First-principles data

1. MoZn3O6 (R3, no. 146): AM05 ε_∞ (isotropic average) 6.119, mean long-wavelength refractive index 2.474, linear birefringence (e-ray index minus o-ray index) -0.117
2. InAuNi2 (P4/mmm, no. 123): SevenNet-l3i5 (machine-learned potential) Hill-averaged shear modulus G_H 36.89 GPa, Hill-averaged Young's modulus 101.5 GPa, elastic tensor component C11 184.4 GPa, elastic tensor component C12 121.0 GPa, elastic tensor component C13 118.6 GPa, elastic tensor component C33 150.0 GPa
3. delta-Ga2O3: LC-ωPBE+SOC average volume per atom 9.8 A^3/atom [measured: Ga2O3 (C2/m): volume 10.44 Å³/atom (273 K, diffraction)]
4. NiAs-type IrSn (P63/mmc): DFT (PBEsol) N(E) within ~0.2 eV of E_F 0.393 states/eV per atom, ⟨v_F⟩ 7.956 10⁵ m/s, Hill-averaged shear modulus G_H 59.54 GPa, Hill-averaged Young's modulus 160.4 GPa, elastic tensor component C11 209.0 GPa, elastic tensor component C12 149.8 GPa
5. AlSc3O (Pmmm, no. 47): MS2 average volume per atom 17.3 A^3/atom
6. Al5As4Sb (I-4, no. 82), under uniaxial strain of -1.6% in the [001] direction: DD-RSH-CAM calculated smallest direct gap 2.475 eV
7. PtIrGeSi (Pmn21, no. 31): optB86b-vdW average volume per atom 15.5 A^3/atom
8. Ta2NaKO6 (Fm-3m, no. 225), -3% (001) biaxial strain: DFT (r2SCAN) strain energy 42.02 meV per atom, average in-plane stress (σ_xx + σ_yy)/2 (tensile > 0) -18.84 GPa
9. YGe2TaO8 (I-4m2), on the lattice of ScGe2TaO8: vdW-DF-cx calculated band gap 3.64 eV
10. Bi2HfBa (R-3m, no. 166), -2% (0001) biaxial strain: PET-OMat-S (machine-learned potential) (remark: without LO-TO splitting) highest-frequency Γ mode without LO–TO splitting 123 cm⁻¹
11. TaNiAs (P-62m): DFT (LDA) (remark: doubtful: it includes the strain energy of another functional's geometry) ΔE_f -0.42 eV/atom
12. Cd2SSe (I41/amd, no. 141), -0.75% (001) biaxial strain: DFT (PBEsol) average volume per atom 20.8 A^3/atom
13. NiTe (Cmcm, no. 63): DFT (PBEsol) room-temperature resistivity 13.7 μΩ-cm
14. Al2CO (P-4m2, no. 115), -2% (001) biaxial strain: hybrid DFT (HSE06) calculated band gap 1.62 eV
15. scheelite-type YVO4 (I41/a), -3% biaxial strain in the (100) plane: hybrid DFT (HSE06) calculated smallest direct gap 4.266 eV [measured: unstrained YVO4 (I41/amd): band gap 3.8 eV]
16. AgHSe (Aem2, no. 39): DFT (r2SCAN) (remark: doubtful: it includes the strain energy of another functional's geometry) ΔE_f -0.06 eV/atom
17. Al2B6N5P3 (P3m1, no. 156): DFT (LDA) (remark: doubtful: the gap is so narrow that the bands may be inverted) electron effective mass 0.67 m_e
18. HfZn2O4 (C2/m, no. 12), +1% (010) biaxial strain: hybrid DFT (HSE06) average volume per atom 13.1 A^3/atom
19. PdNi3Si8 (Pm-3m, no. 221): PET-OMat-S (machine-learned potential) bulk modulus 138 GPa
20. Co2Al3 (P-3m1): SevenNet-l3i5 (machine-learned potential) ΔE_f -0.57 eV/atom
21. Co2Ce2Si5Ge (Amm2, no. 38): DFT (PBEsol) average volume per atom 15.9 A^3/atom
22. scheelite-type LuVO4 (I41/a): BEEF-vdW calculated band gap 2.48 eV [measured: LuVO4 (I41/amd): band gap 3.79 eV (normal-incidence reflectance maximum)]
23. WRuIr2 (I-4m2), on the lattice of WRuNi2: PET-OMat-S (machine-learned potential) (remark: without LO-TO splitting) highest-frequency Γ mode without LO–TO splitting 250 cm⁻¹
24. Al4PN2Sb (P-4m2, no. 115): DFT (LDA) ΔE_f -0.70 eV/atom